Computed values

PBEsol run on CdZnSSe [P3m1, trigonal], (11-20)-oriented surface, 8.1 Å thick finished: E_vac − E_VBM = 5.99 eV
HSEsol run on ReO3-type WO3, V_W (q = 0) center, simulation box of 32 atoms finished: theoretical ε(lowest unoccupied) − ε(highest occupied) = 0.000 eV, net spin magnetization integrated over the cell = 6 μB, largest atomic spin magnetic moment = 0.889 μB
PBEsol run on Zr5Al2C3 [R-3m, rhombohedral], V_Zr (q = 0) center (site 1 of 3), simulation box of 30 atoms finished: DOS within ~0.4 eV of EF = 0.433 states/eV per atom
vdW-DF-cx run on CoCuAl2 [P4/mmm], (110) surface, 10.2 Å film (remark: doubtful: it includes the strain energy of another functional's geometry) finished: surface energy σ = 1.91 J m-2
PBE run on CrSBr [Pmmn, orthorhombic], two-dimensional (2D) nanosheet, 2 layers thick finished: largest atomic spin magnetic moment = 2.802 μB
PBEsol run on Ta3Cu [Pm-3m], (111) surface, 7.0 Å film finished: mean NN distance = 2.776 Å, separation of the film's two opposite outermost atomic planes = 4.532 Å, shortest interatomic distance = 2.762 Å
PBE run on IrPtSi2 [Pmc21], (010) surface, 6.1 Å film finished: mean NN distance = 2.336 Å, separation of the film's two opposite outermost atomic planes = 6.018 Å, shortest interatomic distance = 2.313 Å
PBEsol run on γ-Ge3N4 [Fd-3m], Al substituting for Ge (4-fold site), 1 in 12 (remark: doubtful: it includes the strain energy of another functional's geometry) finished: energy of substitution = -0.80 eV
PBEsol run on Th3ScAs4 [Pm-3m] finished: compression modulus = 103 GPa
PBEsol run on WMoN2 [P3m1, trigonal] finished: E_f = -0.29 eV/atom
PBE run on L11 PtPd [R-3m, rhombohedral], (11-20)-oriented surface, 7.0 Å thick finished: E_vac − EF = 4.85 eV
PBEsol run on WMoSi4 [P2_1/m, monoclinic], V_W (q = 0) center, vs. pure elements, 24 atoms/cell finished: E_f = 3.34 eV
PBEsol run on FeNiB [Fmmm, orthorhombic], (110)-oriented surface, 7.1 Å thick finished: E_vac − EF = 4.64 eV
WC run on ZrTiSn2S4Se4, two-dimensional (2D) nanosheet finished: ΔE_mix vs. isostructural 2D TiSnS2Se2 and 2D ZrSnS2Se2 = 4.432 meV atom⁻¹
HSE06@PBE run on InGaSeTe [R3m], sheet, 3 layers (remark: doubtful) finished: E_vac − E_VBM = 5.06 eV
PBE run on Si8GeCSn6 [Cm, monoclinic] finished: DOS within ~0.4 eV of EF = 0.220 states/eV per atom
PBE run on BaCu2O2 [I4_1/amd, tetragonal] finished: direction-averaged hole mass mh (harmonic mean) = 0.962 m_e
HSE03 run on ZnInAlO4 [R3m, rhombohedral], V_Al (q = 0) center, simulation box of 49 atoms finished: theoretical largest energy gap near the Fermi level = 2.312 eV, theoretical ε(lowest unoccupied) − ε(highest occupied) = 0.128 eV, net spin magnetization integrated over the cell = 3 μB, largest atomic spin magnetic moment = 0.539 μB
PET-MAD-S 1.6 (machine-learned potential) run on TiWCN [P3m1, trigonal] finished: second-order elastic constant C44 = 175.4 GPa, Hill-averaged Poisson ratio = 0.201, longitudinal sound velocity vl (polycrystalline) = 7.114 km/s, transverse acoustic velocity vT in polycrystalline form = 4.354 km/s, Debye temperature from elastic constants = 659.9 K
PBEsol run on In2O3 [C2/m, monoclinic], (110)-oriented surface, 6.4 Å thick finished: E_vac − E_VBM = 6.78 eV [expt.: In2O3 (Ia-3): ionisation energy 8.15 eV]
revPBE run on Ga6P3SbAs2 [C2, monoclinic] finished: average electron effective mass = 0.05 m_e
PBEsol run on TiVSi2 [Pmm2, orthorhombic] finished: DOS within ~0.4 eV of EF = 0.629 states/eV per atom
PBE+D3(BJ) run on HfSTe [P3m1], Bi substituting for Te, 1 in 9 finished: DOS within ~0.4 eV of EF = 0.286 states/eV per atom
PBEsol run on ScZrGa2 [Pmmm], (110) surface, 7.2 Å film finished: DOS within ~0.2 eV of EF = 0.800 states/eV per atom
PBE run on SnGeO4 [P21/c], neutral Ge-on-Sn antisite, 24-atom cell finished: theoretical largest energy gap near the Fermi level = 0.360 eV, theoretical ε(lowest unoccupied) − ε(highest occupied) = 0.360 eV
LDA run on Zn2SSe [P3m1], (11-20) surface, 7.9 Å film finished: theoretical band gap Eg = 2.44 eV
PBE run on InAlN2 [Pmn21], neutral In interstitial, 32-atom cell finished: largest displacement of a host atom = 1.333 Å
PBE run on InGaO3 [R-3, rhombohedral], (0001)-oriented surface, 4.7 Å thick finished: EA = 3.79 eV
r2SCAN run on Ge2SiC [Cm], (010) surface, 7.9 Å film (remark: doubtful) finished: DOS within ~0.2 eV of EF = 0.234 states/eV per atom
LDA run on rutile CrO2, (001)-oriented surface, 5.8 Å thick finished: EA = 5.88 eV
PBE run on CdCuF4 [I4/mcm] finished: a-axis length = 5.449 Å, c lattice constant = 10.42 Å [expt.: a = 5.328, c = 10.32 Å (293 K, diffraction)]
PBE run on PdNiSi2 [P2_1/m, monoclinic], V_Pd (q = 0) center, vs. pure elements, 32 atoms/cell finished: E_f = 2.18 eV